Computed values

Calculations on BeCd2Te3 (space group P3m1) with PBEsol yield a bulk modulus of 45 GPa.
When AgZn (Pm-3m) is measured, a = 3.156 Å (CsCl type). Calculations on beta′-AgZn (space group Pm-3m) with PBEsol yield an a-axis length of 3.115 angstrom, a crystallographic density D_x of 9.520 g/cm³ and an average nearest-neighbor distance of 2.698 angstrom.
With LDA, we obtain for TaWMoP₃ (space group P3m1) (uniaxial [0001] strain of +4.5%) a total energy per atom referenced to zero strain of 31.37 meV/atom and a uniaxial stress (tension positive) of 15.47 GPa.
With mBJ, we obtain for CuCrO₂ (space group C2/m) (pressure: 20 GPa) a magnetic moment per atom of 0.0 μB per atom.
As measured, MgZnO2 (alloy, P63mc) has a band gap of 4.5 eV (film). Calculations on MgZnO2 (space group C2/m) (+3% uniaxial strain along [010], other dimensions held) with rev-vdW-DF2 yield a calculated band gap E_g of 1.7 eV.
Calculations on CrSe2 (space group P63/mmc) (+2% biaxial strain in the (0001) plane) with rev-vdW-DF2 yield an a-axis length of 3.259 angstrom, a lattice parameter c of 12.61 angstrom, a crystallographic density D_x of 6.010 g/cm³, an average nearest-neighbor distance of 2.441 angstrom, a shortest Cr nearest-neighbour distance of 2.441 angstrom and a distance from chromium to the furthest atom in its first coordination sphere of 2.441 angstrom.
With LAK, we obtain for NbSi₂C₃ (space group I4̄m2) an average DOS within approximately ±0.2 eV of the Fermi level of 0.458 states/eV per atom.
With CHGNet 0.3.0 (machine-learned potential), we obtain for half-Heusler NiMnSb (space group F4̄3m) (uniaxial [001] strain of -1.2%) a total energy per atom referenced to zero strain of 0.731 meV/atom and a uniaxial stress (tension positive) of -1.131 GPa.